First-principles data

Q: What does DFT-PBEsol give for Fe2Mn (space group I4/mmm) (-1.5% uniaxial strain along [110]) (remark: doubtful)?
A: The lattice parameter along the a axis is 2.421 Å, the c lattice constant is 10.63 Å, the theoretical density is 8.889 g/cm^3, the nearest-neighbor distance averaged over all atoms is 2.421 Å, the shortest bond length from Fe to its first coordination sphere is 2.421 Å and the longest Fe–neighbour distance in the first coordination sphere is 2.530 Å.

Q: What does DFT-PBE give for CuInPI (space group No. 24) (+1.5% shear strain between [010] and [001])?
A: The E(ε) − E(0) is 0.281 meV/atom and the σ_shear is 0.213 GPa.

Task: estimate the GFN1-xTB (tight binding) result for WZ aluminum arsenide.
Answer: arithmetic mean of the Voigt and Reuss shear moduli 27.40 GPa, E_VRH 72.37 GPa, second-order elastic constant C11 106.0 GPa, second-order elastic constant C12 54.21 GPa, second-order elastic constant C13 37.53 GPa and second-order elastic constant C33 134.3 GPa
Measurements on AlAs (F-43m) find a shear modulus of 42.4 GPa and a Young's modulus of 116 GPa.

Q: What does GW (G₀W₀@PBE) give for ordered Hf₀.₅Zr₀.₅GeO₄ (space group No. 12)?
A: The calculated minimum direct band gap is 2.951 eV.

Task: estimate the SevenNet-0 (machine-learned potential) result for ordered Ta₀.₅Nb₀.₅VO₅ (space group No. 75) (+2.4% uniaxial strain along [001]).
Answer: E(ε) − E(0) 1.908 meV/atom and uniaxial normal stress (compression negative) 1.710 GPa

Task: estimate the DFT-r2SCAN result for ordered Ga₀.₈Al₀.₂As (space group No. 44).
Answer: calculated minimum direct band gap 1.232 eV
Measurements on Ga0.8Al0.2As (alloy, F-43m) find a band gap of 1.76 eV (film, low temperature, -400 mV bias, photocurrent onset).

Q: What does GFN1-xTB (tight binding) give for ordered Sn₀.₁₂₅Ge₀.₁₂₅Si₀.₇₅ (space group No. 8) (Cm order with 67% unlike pairs)?
A: The calculated VBM–CBM gap is 0.00 eV.

Q: What does DFT-PBE give for TaPI (space group P-6m2)?
A: The DOS within ~0.4 eV of EF is 0.565 states/eV per atom.

Task: estimate the PET-OMat-S (machine-learned potential) result for iron palladium (FePd) (space group No. 166) (-3% biaxial strain in the (10-10) plane, other dimensions held).
Answer: E(ε) − E(0) 24.83 meV/atom and average in-plane stress (tensile positive) -3.695 GPa

Q: What does DFT-PBEsol give for La3GeN3O2 (space group Fmm2)?
A: The calculated minimum direct band gap is 2.068 eV.

Task: estimate the HSE03 result for a nanosheet of ordered Hf₀.₇₅Zr₀.₂₅Se₂ (+3% uniaxial strain along a shortest lattice vector).
Answer: calculated minimum direct band gap 1.113 eV

Q: What does DFT-PBEsol give for Na2CuF4 (space group P21/c) (-1.5% biaxial strain in the (100) plane)?
A: The average volume per atom is 12.0 Å³ per atom.
Experiment gives unstrained Na2CuF4 (P21/c) a volume of 12.26 Å³/atom (diffraction).

Q: What does DFT-PBEsol give for a nanosheet of ZrPtSe₂Te₂ (+3% biaxial strain in its plane)?
A: The mh* (harmonic average over directions) is 1.327 m_0, the E(ε) − E(0) is 16.52 meV/atom and the average in-plane stress (tensile positive) is 2.090 N/m.

Q: What does LDA (VWN) give for CdSnO₂ (space group No. 107) (on the lattice of MgSnO2)?
A: The calculated VBM–CBM gap is 0.73 eV.

Task: estimate the DFT-PBEsol result for CaZn₂ (space group No. 194).
Answer: DOS within ~0.4 eV of EF 0.485 states/eV per atom

Q: What does DFT-r2SCAN give for WMoPt₃Al₇ (space group No. 149) (-3% biaxial strain in the (11-20) plane)?
A: The lattice parameter along the a axis is 4.875 Å, the c lattice constant is 8.236 Å, the theoretical density is 10.01 g/cm^3, the nearest-neighbor distance averaged over all atoms is 2.621 Å, the shortest bond length from Al to its first coordination sphere is 2.608 Å and the longest Al–neighbour distance in the first coordination sphere is 2.990 Å.